Relaxed structures from a DFT study of Ca on Ti's site in Pb2ZrTiO6 (R3m)

They can include metastable forms and reference structures, such as a clean host or a free molecule. Learned potentials proposed many of the starting structures, and made any amorphous part.

A periodic cell (1 Ca, 36 O, 12 Pb, 5 Ti and 6 Zr atoms, charge +2), relaxed in HSE06 with forces of up to 0.15 eV/Å left:
60
Lattice="5.7339 -6.621 -4.7477 -2.867 8.2762 -4.7477 5.7339 6.621 4.7477" pbc="T T T"
O 3.976 2.886 -7.935
O 3.752 -0.095 -7.701
Ca 2.933 1.629 -6.275
O 5.402 -1.614 -5.366
O 4.973 1.063 -5.381
O 2.496 3.59 -5.25
O 4.347 5.768 -5.315
O 7.201 5.961 -5.204
O 1.401 6.163 -5.246
Pb 0.098 3.515 -4.975
Pb 5.83 3.335 -4.809
Zr 8.672 4.888 -3.893
Zr 2.929 5.027 -3.883
Zr 5.708 -0.06 -3.819
O 7.203 -1.131 -2.955
O 6.966 8.716 -3.011
O 4.084 -0.69 -2.875
O 5.995 1.76 -2.875
O 4.238 3.922 -2.85
O 1.035 4.753 -2.935
O 3.181 6.828 -2.931
O 3.059 -3.292 -2.793
O 7.055 4.352 -2.75
O 1.064 8.474 -2.796
O 4.014 9.293 -2.821
O 0.366 1.79 -2.734
Pb 5.697 -3.356 -2.513
Pb 8.525 1.642 -2.535
Pb 2.875 1.706 -2.471
Pb 5.783 6.555 -2.485
Pb 0.111 6.564 -2.262
Ti 2.85 -1.616 -1.504
Ti 5.651 3.246 -1.485
Ti -0.118 3.347 -1.528
Ti 3.05 8.21 -1.5
Ti 8.625 -1.642 -1.423
O 2.523 0.102 -0.676
O 1.78 3.144 -0.664
O 4.379 12.16 -0.651
O 8.357 0.028 -0.626
O 4.429 2.176 -0.593
O 1.859 6.734 -0.595
O 7.114 6.901 -0.553
O 10.231 2.359 -0.478
O 7.152 2.732 -0.498
O 5.022 4.848 -0.451
O 4.436 7.702 -0.511
O 2.549 9.757 -0.467
Pb 5.766 -0.102 -0.121
Pb 8.512 4.925 -0.096
Pb 2.896 4.904 0.161
Zr 2.89 1.59 0.846
Zr 8.551 1.645 0.874
Zr 5.754 6.713 0.922
O 3.136 3.385 1.831
O 7.062 5.479 1.85
O 4.051 5.937 1.855
O 4.258 10.378 1.897
Pb 5.826 3.4 2.205
Pb 5.709 6.655 4.638

A periodic cell (1 Ca, 36 O, 12 Pb, 5 Ti and 6 Zr atoms), relaxed in HSE06 with forces of up to 0.12 eV/Å left:
60
Lattice="5.7339 -6.621 -4.7477 -2.867 8.2762 -4.7477 5.7339 6.621 4.7477" pbc="T T T"
O 1.833 3.285 -7.703
Pb 2.899 5.048 -6.961
Ca 2.867 1.668 -6.289
O 6.93 5.503 -5.403
O 6.048 -1.795 -5.286
O 3.213 3.651 -5.323
O 1.312 5.633 -5.303
O 4.118 6.131 -5.339
O 4.311 0.355 -5.173
Pb 2.975 -1.651 -4.873
Pb 5.699 3.364 -4.805
Zr 5.836 -0.005 -3.862
Zr 8.528 4.945 -3.912
Zr 2.829 4.986 -3.781
O 8.096 6.698 -3.098
O -1.26 8.584 -3.134
O 7.846 -3.379 -2.894
O 4.67 -1.487 -2.889
O 1.722 -0.652 -2.89
O 7.504 -0.677 -2.873
O 1.392 3.919 -2.896
O 7.132 3.904 -2.86
O 4.429 4.181 -2.853
O 2.704 6.794 -2.856
O 1.587 9.307 -2.857
O 5.538 1.625 -2.758
O 4.436 8.942 -2.774
Pb 2.919 1.655 -2.47
Pb 8.65 1.797 -2.497
Pb -0.041 6.554 -2.428
Pb 5.707 6.619 -2.438
Ti 2.801 -1.722 -1.484
Ti 8.604 -1.524 -1.46
Ti 0.031 3.294 -1.485
Ti 5.727 3.316 -1.459
Ti 2.858 8.227 -1.45
O 3.171 0.003 -0.723
O 1.343 2.218 -0.682
O 9.906 2.691 -0.641
O 1.343 7.565 -0.551
O 6.737 7.574 -0.56
O 8.824 -0.02 -0.45
O 7.079 2.389 -0.505
O 4.225 2.631 -0.52
O 5.82 4.913 -0.533
O 3.011 9.905 -0.542
O 4.213 12.634 -0.518
O 4.041 7.265 -0.443
Pb 5.743 0.036 -0.046
Pb 2.877 4.983 -0.047
Pb 5.671 9.831 -0.044
Zr 2.839 1.598 0.807
Zr 8.602 1.77 0.881
Zr 5.757 6.576 0.904
O 8.279 3.464 1.911
O 4.313 5.414 1.912
O 5.448 8.344 1.856
O 4.372 10.916 1.906
Pb 5.685 3.199 2.248
Pb 5.787 6.604 4.624

A periodic cell (1 Ca, 36 O, 12 Pb, 5 Ti and 6 Zr atoms), relaxed in DD-RSH-CAM with forces of up to 0.17 eV/Å left:
60
Lattice="5.7339 -6.621 -4.7477 -2.867 8.2762 -4.7477 5.7339 6.621 4.7477" pbc="T T T"
O 4.394 2.245 -7.866
Ca 2.973 1.706 -6.179
O 7.044 5.635 -5.379
O 2.579 3.631 -5.269
O 4.243 5.885 -5.28
O 5.886 -1.791 -5.2
O 4.391 0.366 -5.242
O 1.367 5.989 -5.159
Pb 3.12 -1.654 -4.78
Pb 0.193 3.211 -4.839
Pb 5.804 3.502 -4.721
Pb 2.858 8.201 -4.723
Zr 8.606 4.951 -3.972
Zr 5.803 0.065 -3.824
Zr 2.84 4.983 -3.816
O 7.334 8.352 -3.235
O 7.945 7.028 -3.147
O 7.294 -0.931 -2.879
O 4.358 4.1 -2.852
O 7.045 4.116 -2.878
O 1.618 9.149 -2.855
O 4.323 -1.029 -2.83
O 5.672 1.752 -2.806
O 1.288 4.084 -2.824
O 2.784 6.78 -2.8
O 4.35 8.962 -2.789
Pb 8.858 1.715 -2.484
Pb 5.84 -3.13 -2.405
Pb 3.056 1.712 -2.404
Pb 0.056 6.602 -2.382
Pb 5.585 6.662 -2.371
Ti 2.945 -1.671 -1.506
Ti 8.6 -1.605 -1.507
Ti 0.075 3.34 -1.468
Ti 5.779 3.352 -1.473
Ti 2.851 8.277 -1.452
O 8.557 0.024 -0.669
O 2.941 0.059 -0.715
O 1.442 2.394 -0.639
O 4.303 2.521 -0.607
O 10.05 2.474 -0.518
O 5.694 4.921 -0.526
O 1.385 7.515 -0.547
O 6.786 7.566 -0.52
O 2.866 9.967 -0.459
O 4.229 12.548 -0.538
O 7.145 2.495 -0.449
O 4.092 7.381 -0.45
Pb 0.349 0.14 -0.323
Pb 2.886 4.984 0.011
Zr 8.517 1.654 0.766
Zr 2.969 1.679 0.88
Zr 5.775 6.594 0.889
O 2.754 3.377 1.868
O 4.236 5.63 1.913
O 7.27 5.693 1.857
O 5.53 8.367 1.905
O 8.69 3.244 2.008
O 4.243 10.948 2.051
Pb 5.768 3.462 2.298

A periodic cell (1 Ca, 36 O, 12 Pb, 5 Ti and 6 Zr atoms, charge -1, net moment 1 μB), relaxed in DD-RSH-CAM:
60
Lattice="5.7339 -6.621 -4.7477 -2.867 8.2762 -4.7477 5.7339 6.621 4.7477" pbc="T T T"
O 4.034 2.742 -7.856
Ca 2.959 1.665 -6.228
O 4.69 0.597 -5.458
O 7.108 5.74 -5.37
O 4.294 5.816 -5.342
O 5.911 -1.767 -5.199
O 2.601 3.602 -5.219
O 1.31 5.967 -5.226
Pb 6.001 3.236 -4.787
Pb 0.247 3.589 -4.829
Pb 2.832 8.303 -4.722
Zr 8.693 4.887 -3.873
Zr 3.075 5.037 -3.858
Zr 5.692 -0.123 -3.826
O 8.409 6.643 -3.059
O 5.914 1.689 -2.97
O 4.107 -0.813 -2.855
O 7.31 -0.846 -2.867
O 0.145 1.851 -2.87
O 7.068 4.083 -2.892
O 1.293 4.455 -2.87
O 2.903 6.794 -2.881
O 1.325 8.88 -2.865
O 6.963 8.936 -2.897
O 4.071 9.165 -2.897
O 4.37 3.996 -2.814
Pb 8.34 1.533 -2.451
Pb 6.044 6.764 -2.504
Pb 5.866 -3.404 -2.441
Pb 2.819 1.653 -2.381
Pb 0.382 6.486 -2.264
Ti 2.866 -1.633 -1.491
Ti 8.624 -1.643 -1.502
Ti -0.078 3.27 -1.458
Ti 5.703 3.355 -1.501
Ti 2.988 8.279 -1.49
O 1.556 2.589 -0.725
O 8.542 -0.017 -0.587
O 2.706 0.051 -0.646
O 4.352 2.347 -0.62
O 7.185 2.455 -0.642
O 1.615 7.286 -0.583
O 4.349 7.536 -0.559
O 4.266 12.36 -0.573
O 10.146 2.43 -0.458
O 5.709 4.795 -0.46
O 7.1 7.102 -0.488
O 2.688 9.852 -0.509
Pb 11.392 0.01 0
Pb 2.791 4.917 -0.026
Pb 8.355 5.072 -0.025
Zr 2.873 1.652 0.824
Zr 8.521 1.739 0.87
Zr 5.653 6.746 0.897
O 2.787 3.409 1.825
O 8.566 3.408 1.944
O 4.225 5.701 1.912
O 7.108 5.654 1.877
O 4.39 10.76 2.02
Pb 5.74 3.576 2.288

A periodic cell (1 Ca, 36 O, 12 Pb, 5 Ti and 6 Zr atoms, charge -2), relaxed in DD-RSH-CAM:
60
Lattice="5.7339 -6.621 -4.7477 -2.867 8.2762 -4.7477 5.7339 6.621 4.7477" pbc="T T T"
Pb 2.87 1.649 -9.459
O 4.146 2.674 -7.808
Pb 2.96 4.93 -7.109
Ca 2.881 1.662 -6.226
O 5.752 -1.69 -5.31
O 4.652 0.841 -5.27
O 2.747 3.621 -5.278
O 7.183 5.827 -5.345
O 4.323 5.855 -5.311
O 1.395 5.954 -5.241
Pb 5.766 3.168 -4.712
Pb 0.088 3.425 -4.704
Pb 2.853 8.26 -4.719
Zr 8.6 4.897 -3.889
Zr 5.709 -0.064 -3.825
Zr 2.926 4.99 -3.82
O 8.784 6.64 -3.05
O 7.044 8.881 -3.019
O 7.275 -0.923 -2.88
O 4.148 -0.835 -2.851
O 5.889 1.72 -2.884
O 4.379 3.998 -2.863
O 1.344 4.167 -2.878
O 2.921 6.787 -2.87
O 1.448 8.994 -2.867
O 4.161 9.132 -2.905
O 7.066 4.132 -2.842
Pb 8.504 1.586 -2.413
Pb 2.816 1.68 -2.368
Pb -0.016 6.587 -2.358
Pb 5.808 6.751 -2.388
Ti 2.884 -1.657 -1.47
Ti 8.614 -1.652 -1.498
Ti -0.024 3.305 -1.48
Ti 5.723 3.349 -1.485
Ti 2.878 8.241 -1.487
O 1.496 2.559 -0.661
O 2.765 0.019 -0.614
O 8.508 0.031 -0.649
O 4.32 2.384 -0.643
O 7.187 2.533 -0.603
O 10.079 2.466 -0.571
O 4.325 7.482 -0.59
O 2.798 9.919 -0.6
O 4.347 12.286 -0.624
O 5.61 4.839 -0.487
O 7.039 7.113 -0.523
O 1.59 7.375 -0.522
Pb 2.854 5.01 0.011
Pb 8.482 5.011 0.05
Zr 8.557 1.698 0.846
Zr 2.91 1.69 0.855
Zr 5.701 6.651 0.919
O 2.889 3.423 1.868
O 8.65 3.408 1.886
O 7.173 5.649 1.883
O 4.144 5.78 1.87
O 5.809 8.397 1.875
O 4.411 10.684 1.867
Pb 5.777 3.33 2.365

A periodic cell (1 Ca, 36 O, 12 Pb, 5 Ti and 6 Zr atoms, charge -1, net moment 1 μB), relaxed in DD-RSH-CAM:
60
Lattice="5.7339 -6.621 -4.7477 -2.867 8.2762 -4.7477 5.7339 6.621 4.7477" pbc="T T T"
O 3.232 0.042 -7.831
O 4.084 2.745 -7.824
Ca 2.87 1.643 -6.245
O 5.701 -1.691 -5.283
O 4.697 0.919 -5.262
O 2.708 3.615 -5.298
O 4.359 5.805 -5.318
O 7.214 5.894 -5.335
O 1.412 6.009 -5.192
Pb 5.721 3.196 -4.736
Pb 0.051 3.418 -4.71
Pb 2.875 8.23 -4.742
Zr 8.599 4.926 -3.887
Zr 5.714 -0.039 -3.819
Zr 2.901 4.967 -3.835
O 6.852 8.602 -2.984
O 7.256 -0.938 -2.881
O 5.986 1.776 -2.885
O 4.326 3.92 -2.876
O 1.324 4.189 -2.866
O 3.169 6.782 -2.886
O 1.409 8.895 -2.855
O 4.072 9.272 -2.914
O 4.156 -0.796 -2.827
O 6.965 4.399 -2.803
Pb 5.871 -3.328 -2.396
Pb 8.524 1.532 -2.441
Pb 2.777 1.702 -2.374
Pb -0.042 6.584 -2.38
Pb 5.768 6.663 -2.286
Ti 2.909 -1.661 -1.466
Ti 8.619 -1.662 -1.498
Ti -0.035 3.307 -1.461
Ti 5.688 3.329 -1.476
Ti 2.871 8.279 -1.492
O 8.43 0.047 -0.663
O 1.516 2.587 -0.659
O 2.684 0.001 -0.599
O 4.341 2.343 -0.625
O 7.202 2.625 -0.582
O 7.069 6.992 -0.556
O 4.413 7.546 -0.634
O 2.764 9.908 -0.553
O 4.372 12.244 -0.639
O 10.117 2.411 -0.523
O 5.476 4.87 -0.521
O 1.661 7.333 -0.524
Pb 0.067 -0.043 -0.03
Pb 8.535 4.935 0.038
Pb 2.827 5.001 -0.013
Zr 8.536 1.662 0.837
Zr 2.907 1.674 0.862
Zr 5.709 6.622 0.935
O 2.926 3.413 1.875
O 8.731 3.367 1.893
O 7.16 5.583 1.872
O 4.115 5.84 1.869
O 5.853 8.371 1.88
O 4.371 10.643 1.888
Pb 5.82 3.332 2.337

A periodic cell (1 Ca, 36 O, 12 Pb, 5 Ti and 6 Zr atoms, charge +1, net moment 1 μB), relaxed in DD-RSH-CAM with forces of up to 0.13 eV/Å left:
60
Lattice="5.7339 -6.621 -4.7477 -2.867 8.2762 -4.7477 5.7339 6.621 4.7477" pbc="T T T"
O 4.426 2.051 -7.887
Ca 3.018 1.686 -6.172
O 4.446 0.317 -5.323
O 7.178 5.747 -5.299
O 5.925 -1.839 -5.162
O 2.962 3.599 -5.241
O 1.464 5.919 -5.229
O 4.367 5.917 -5.225
Pb 3.163 -1.627 -4.835
Pb 5.644 3.55 -4.714
Pb 2.915 8.202 -4.741
Zr 5.83 0.041 -3.844
Zr 2.743 4.927 -3.809
O 7.454 7.835 -3.289
O 4.298 -0.967 -2.868
O 5.609 1.779 -2.879
O 7.072 4.152 -2.883
O 4.35 8.951 -2.863
O 1.636 9.084 -2.871
O 7.223 9.068 -2.933
O 7.291 -0.957 -2.816
O 1.295 3.987 -2.82
O 4.391 4.196 -2.832
O 2.913 6.738 -2.818
Pb 8.844 1.659 -2.455
Pb 3.089 1.606 -2.422
Pb 0.012 6.515 -2.448
Pb 5.398 6.539 -2.402
Pb 5.862 -3.107 -2.347
Ti 2.915 -1.75 -1.508
Ti 5.741 3.348 -1.51
Ti 2.828 8.2 -1.484
Ti 8.626 -1.535 -1.427
Ti 0.061 3.295 -1.426
O 2.939 0.028 -0.713
O 8.604 0.09 -0.625
O 1.399 2.318 -0.584
O 4.282 2.495 -0.615
Pb 0.467 0.009 -0.487
O 7.069 2.512 -0.522
O 9.979 2.55 -0.548
O 5.645 4.907 -0.505
O 1.458 7.444 -0.54
O 4.196 7.381 -0.519
O 2.979 9.871 -0.503
O 6.912 7.535 -0.444
O 4.319 12.594 -0.381
Pb 5.847 9.622 -0.08
Pb 2.849 4.903 0.041
Zr 2.918 11.376 0.697
Zr 8.426 1.798 0.779
Zr 2.946 1.578 0.872
Zr 5.796 6.539 0.857
O 2.903 3.307 1.894
O 4.228 5.629 1.92
O 5.479 8.337 1.89
O 8.639 3.343 2.028
O 7.21 5.701 1.979
O 4.283 10.982 2.074
Pb 5.473 3.445 2.206

A periodic cell (1 Ca, 36 O, 12 Pb, 5 Ti and 6 Zr atoms, charge +2), relaxed in DD-RSH-CAM with forces of up to 0.13 eV/Å left:
60
Lattice="5.7339 -6.621 -4.7477 -2.867 8.2762 -4.7477 5.7339 6.621 4.7477" pbc="T T T"
O 3.995 2.877 -7.938
O 3.753 -0.099 -7.69
Ca 2.939 1.631 -6.249
O 5.422 -1.611 -5.372
O 4.991 1.032 -5.38
O 4.338 5.787 -5.327
O 1.397 6.157 -5.281
O 2.512 3.617 -5.245
O 7.199 5.942 -5.241
Pb 0.116 3.557 -4.958
Pb 5.867 3.324 -4.781
Zr 8.691 4.889 -3.89
Zr 2.954 5.034 -3.883
Zr 5.706 -0.068 -3.815
O 7.21 -1.115 -2.961
O 1.048 4.786 -2.952
O 6.978 8.757 -3.005
O 4.075 -0.698 -2.895
O 5.981 1.754 -2.879
O 4.254 3.934 -2.86
O 3.182 6.826 -2.931
O 7.063 4.328 -2.787
O 1.051 8.446 -2.811
O 4.023 9.267 -2.815
O 0.34 1.787 -2.718
Pb 5.712 -3.364 -2.492
Pb 8.497 1.661 -2.496
Pb 2.848 1.713 -2.445
Pb 5.799 6.562 -2.442
Pb 0.105 6.552 -2.248
Ti 2.854 -1.603 -1.525
Ti 5.623 3.235 -1.484
Ti -0.129 3.349 -1.525
Ti 3.058 8.195 -1.494
Ti 8.629 -1.639 -1.437
O 2.535 0.102 -0.687
O 1.769 3.156 -0.686
O 4.385 12.176 -0.653
O 8.377 0.022 -0.629
O 4.403 2.181 -0.61
O 1.88 6.718 -0.608
O 10.218 2.375 -0.487
O 7.136 2.711 -0.526
O 5.008 4.827 -0.465
O 7.094 6.911 -0.521
O 4.445 7.673 -0.526
O 2.574 9.734 -0.47
Pb 5.79 -0.129 -0.102
Pb 8.494 4.93 -0.073
Pb 2.889 4.897 0.161
Zr 2.9 1.573 0.848
Zr 8.532 1.644 0.883
Zr 5.733 6.725 0.939
O 3.105 3.39 1.796
O 4.045 5.907 1.844
O 8.752 3.346 1.935
O 7.051 5.489 1.851
O 4.282 10.395 1.897
Pb 5.835 3.421 2.238
Pb 5.693 6.685 4.663

A periodic cell (1 Ca, 36 O, 12 Pb, 5 Ti and 6 Zr atoms), relaxed in DD-RSH-CAM with forces of up to 0.10 eV/Å left:
60
Lattice="5.7339 -6.621 -4.7477 -2.867 8.2762 -4.7477 5.7339 6.621 4.7477" pbc="T T T"
O 1.827 3.296 -7.699
Pb 2.899 5.051 -6.956
Ca 2.87 1.677 -6.264
O 6.935 5.527 -5.408
O 4.128 6.122 -5.362
O 6.025 -1.803 -5.312
O 3.185 3.681 -5.323
O 1.324 5.66 -5.315
O 4.346 0.366 -5.165
Pb 3.008 -1.635 -4.828
Pb 5.681 3.396 -4.769
Zr 8.521 4.942 -3.913
Zr 5.855 0.005 -3.849
Zr 2.822 4.991 -3.783
O 8.138 6.69 -3.092
O -1.269 8.599 -3.141
O 7.823 -3.399 -2.913
O 4.696 -1.491 -2.901
O 1.708 -0.683 -2.891
O 7.501 -0.706 -2.874
O 1.376 3.937 -2.909
O 7.101 3.938 -2.866
O 4.414 4.176 -2.86
O 2.724 6.803 -2.869
O 1.573 9.284 -2.874
O 5.573 1.645 -2.777
O 4.399 8.98 -2.808
Pb 8.661 1.833 -2.459
Pb 2.808 11.449 -2.471
Pb 2.913 1.635 -2.438
Pb -0.047 6.559 -2.389
Pb 5.722 6.6 -2.395
Ti 2.794 -1.738 -1.481
Ti 8.601 -1.502 -1.454
Ti 0.043 3.288 -1.501
Ti 5.723 3.308 -1.46
Ti 2.853 8.222 -1.465
O 3.13 -0.008 -0.731
O 1.356 2.231 -0.703
O 9.925 2.678 -0.651
O 1.366 7.516 -0.571
O 2.97 9.907 -0.57
O 8.805 0 -0.466
O 7.1 2.427 -0.521
O 4.232 2.597 -0.546
O 5.78 4.915 -0.548
O 4.06 7.293 -0.47
O 6.754 7.524 -0.544
O 4.209 12.613 -0.529
Pb 0.068 -0.038 -0.092
Pb 5.756 0.033 -0.01
Pb 2.882 5.007 -0.015
Pb 5.664 9.81 -0.009
Zr 2.832 1.595 0.8
Zr 8.605 1.788 0.883
Zr 5.76 6.558 0.916
O 5.473 8.335 1.846
O 8.304 3.475 1.912
O 4.293 5.433 1.908
O 4.357 10.855 1.878

A periodic cell (36 O, 12 Pb, 6 Ti and 6 Zr atoms), relaxed in HSE06 with forces of up to 0.12 eV/Å left:
60
Lattice="5.7339 -6.621 -4.7477 -2.867 8.2762 -4.7477 5.7339 6.621 4.7477" pbc="T T T"
O 4.182 2.49 -7.625
Ti 2.879 1.652 -6.23
O 5.707 -1.659 -5.326
O 4.318 0.87 -5.319
O 2.822 3.303 -5.33
O 1.442 5.824 -5.318
O 4.332 5.756 -5.326
O 7.18 5.833 -5.316
Pb -2.849 8.268 -4.75
Pb 0.029 3.315 -4.739
Pb 5.766 3.305 -4.741
Zr 5.723 -0.008 -3.862
Zr 2.885 4.968 -3.86
Zr 8.618 4.959 -3.857
O 7.23 -0.903 -2.88
O 4.186 -0.842 -2.868
O 5.814 1.748 -2.875
O 4.359 4.021 -2.872
O 1.346 4.126 -2.878
O 7.067 4.134 -2.875
O 2.907 6.72 -2.881
O 8.659 6.716 -2.876
O 1.486 9.011 -2.87
O 7.213 8.991 -2.872
O 4.187 9.096 -2.879
Pb 5.758 -3.315 -2.407
Pb 8.546 1.62 -2.417
Pb 2.849 1.699 -2.418
Pb 0.038 6.618 -2.401
Pb 5.767 6.642 -2.41
Ti 8.617 -1.672 -1.481
Ti 2.879 -1.646 -1.48
Ti -0.013 3.3 -1.481
Ti 5.732 3.311 -1.481
Ti 2.88 8.283 -1.481
O 2.817 -0.01 -0.566
O 8.545 -0.001 -0.586
O 10.076 2.445 -0.559
O 1.456 2.522 -0.579
O 4.331 2.451 -0.572
O 7.183 2.516 -0.579
O 5.708 4.957 -0.574
O 1.469 7.416 -0.571
O 7.207 7.406 -0.572
O 4.319 7.487 -0.575
O 2.83 9.926 -0.576
O 4.329 12.374 -0.576
Pb 5.733 0.025 0.01
Pb 2.851 4.977 0.009
Pb 8.572 4.952 0.012
Zr 8.61 1.646 0.884
Zr 2.872 1.657 0.886
Zr 5.73 6.623 0.889
O 2.902 3.416 1.87
O 8.632 3.399 1.871
O 7.217 5.692 1.877
O 4.197 5.779 1.873
O 5.806 8.375 1.872
O 4.375 10.67 1.879
Pb 5.782 3.322 2.339

A periodic cell (36 O, 12 Pb, 6 Ti and 6 Zr atoms), relaxed in DD-RSH-CAM with forces of up to 0.11 eV/Å left:
60
Lattice="5.7339 -6.621 -4.7477 -2.867 8.2762 -4.7477 5.7339 6.621 4.7477" pbc="T T T"
Pb 2.864 1.675 -9.467
O 4.172 2.478 -7.613
Pb 2.961 4.899 -7.144
Ti 2.954 1.632 -6.218
O 5.817 -1.654 -5.322
O 4.292 0.857 -5.272
O 2.83 3.311 -5.334
O 1.399 5.795 -5.303
O 4.309 5.791 -5.333
O 7.157 5.811 -5.313
Pb 5.902 3.279 -4.743
Pb 0.136 3.355 -4.732
Pb 2.865 8.285 -4.711
Zr 5.702 -0.033 -3.87
Zr 2.976 4.949 -3.864
Zr 8.676 4.961 -3.833
O 4.197 -0.878 -2.851
O 7.272 -0.843 -2.892
O 5.866 1.727 -2.889
O 4.424 4.032 -2.854
O 1.396 4.128 -2.904
O 7.127 4.086 -2.878
O 2.804 6.694 -2.88
O 8.58 6.727 -2.859
O 1.506 9.037 -2.868
O 4.207 9.027 -2.873
O 7.194 9.003 -2.884
Pb 8.39 1.606 -2.428
Pb 2.805 1.669 -2.376
Pb 0.272 6.53 -2.427
Pb 5.901 6.732 -2.414
Ti 2.916 -1.661 -1.476
Ti 8.626 -1.652 -1.48
Ti -0.038 3.281 -1.471
Ti 5.71 3.34 -1.478
Ti 2.918 8.313 -1.469
O 2.846 -0.008 -0.572
O 8.573 -0.012 -0.585
O 1.46 2.495 -0.587
O 4.33 2.468 -0.564
O 7.18 2.482 -0.578
O 5.779 4.937 -0.556
O 7.188 7.446 -0.574
O 1.463 7.456 -0.573
O 4.305 7.463 -0.56
O 4.295 12.416 -0.572
O 10.099 2.487 -0.514
O 2.834 9.914 -0.543
Pb 2.811 4.944 0.018
Pb 8.509 4.976 0.03
Zr 2.885 1.643 0.894
Zr 8.594 1.669 0.886
Zr 5.697 6.656 0.887
O 2.817 3.407 1.865
O 8.56 3.406 1.881
O 4.24 5.698 1.884
O 7.206 5.718 1.857
O 5.818 8.39 1.891
O 4.434 10.712 1.904
Pb 5.791 3.459 2.356

A periodic cell (1 Ca, 36 O, 12 Pb, 5 Ti and 6 Zr atoms, charge +2), relaxed in HSE06 with forces of up to 0.10 eV/Å left:
60
Lattice="5.7339 -6.621 -4.7477 -2.867 8.2762 -4.7477 5.7339 6.621 4.7477" pbc="T T T"
O 4.462 2.065 -7.849
Ca 2.914 1.72 -6.192
O 7.152 5.651 -5.382
O 4.342 0.311 -5.313
O 4.27 5.974 -5.312
O 1.435 5.767 -5.245
O 5.883 -1.842 -5.127
O -1.406 6.018 -5.081
Pb 3.103 -1.673 -4.815
O 3.268 3.386 -4.846
Pb 5.6 3.567 -4.797
Zr 5.752 0.114 -3.87
Zr 2.771 5.018 -3.856
O 7.277 7.276 -3.211
O 7.277 8.706 -3.183
O 7.238 -0.917 -2.885
O 5.532 1.892 -2.888
O 1.766 9.318 -2.876
O 4.37 -1.054 -2.842
O 7.214 4.107 -2.751
O -1.351 4.304 -2.772
O 4.639 4.817 -2.806
O 2.647 6.838 -2.85
O 4.586 8.601 -2.834
O 1.406 4.016 -2.739
Pb 5.873 -2.955 -2.549
Pb 8.812 1.651 -2.482
Pb -0.065 6.539 -2.535
Pb 3.001 1.655 -2.447
Pb 5.436 6.678 -2.16
Ti 2.885 -1.721 -1.462
Ti 8.623 -1.582 -1.486
Ti 2.726 8.212 -1.523
Ti 0.073 3.335 -1.442
Ti 5.86 3.348 -1.448
O 8.623 0.056 -0.704
O 4.233 2.649 -0.669
O 3.115 0.009 -0.649
O 1.375 2.282 -0.564
O 6.724 7.501 -0.583
O 1.344 7.591 -0.557
O 9.974 2.527 -0.53
O 4.073 7.223 -0.536
O 3.13 9.901 -0.516
O 7.036 2.392 -0.415
O 5.799 4.93 -0.449
Pb 0.293 0.068 -0.33
Pb 5.787 -0.076 -0.11
Pb 2.887 4.937 -0.05
Pb 5.715 9.81 -0.01
Zr 2.864 11.417 0.71
Zr 2.943 1.626 0.83
Zr 8.575 1.68 0.816
Zr 5.802 6.54 0.968
O 2.821 3.336 1.871
O 4.222 5.638 1.881
O 5.493 8.358 1.883
O 7.325 5.785 1.988
O 8.571 3.246 2.054
Pb 5.536 3.343 2.166

A periodic cell (1 Ca, 36 O, 12 Pb, 5 Ti and 6 Zr atoms, charge -1, net moment 1 μB), relaxed in HSE06:
60
Lattice="5.7339 -6.621 -4.7477 -2.867 8.2762 -4.7477 5.7339 6.621 4.7477" pbc="T T T"
O 3.984 2.792 -7.881
Ca 2.951 1.673 -6.243
O 4.705 0.633 -5.474
O 7.121 5.746 -5.355
O 4.315 5.776 -5.308
O 2.54 3.581 -5.194
O 1.371 6.048 -5.198
O 5.843 -1.824 -5.114
Pb 5.967 3.295 -4.808
Pb 0.202 3.512 -4.816
Zr 5.711 -0.084 -3.854
Zr 8.691 4.887 -3.881
Zr 3.026 5.036 -3.861
O 8.487 6.659 -3.075
O 5.95 1.724 -2.966
O 0.226 1.836 -2.894
O 7.009 4.177 -2.881
O 2.947 6.803 -2.864
O 1.224 8.79 -2.856
O 6.923 8.897 -2.862
O 4.011 9.236 -2.885
O 7.292 -0.858 -2.841
O 4.123 -0.775 -2.848
O 4.282 3.96 -2.766
O 1.223 4.505 -2.846
Pb 5.799 -3.368 -2.471
Pb 8.371 1.552 -2.481
Pb 6.059 6.697 -2.533
Pb 2.824 1.663 -2.446
Pb 0.391 6.634 -2.359
Ti 2.877 -1.628 -1.474
Ti 8.622 -1.641 -1.499
Ti 5.693 3.353 -1.492
Ti 3.018 8.271 -1.489
Ti -0.076 3.305 -1.449
O 1.617 2.627 -0.745
O 2.648 0.041 -0.639
O 8.517 -0.017 -0.56
O 4.409 2.266 -0.585
O 7.226 2.514 -0.638
O 1.64 7.221 -0.577
O 4.313 12.299 -0.567
O 7.143 7.039 -0.501
O 4.387 7.571 -0.546
O 2.632 9.825 -0.484
O 10.188 2.375 -0.433
O 5.62 4.788 -0.431
Pb 11.39 0.01 -0.05
Pb 2.79 4.95 -0.065
Pb 5.702 0.036 -0.047
Pb 8.47 5.051 -0.029
Zr 2.833 1.69 0.796
Zr 8.528 1.72 0.875
Zr 5.696 6.71 0.892
O 2.836 3.406 1.837
O 8.659 3.398 1.949
O 7.118 5.599 1.884
O 4.227 5.74 1.93
O 4.313 10.65 2.045
Pb 5.753 3.567 2.244
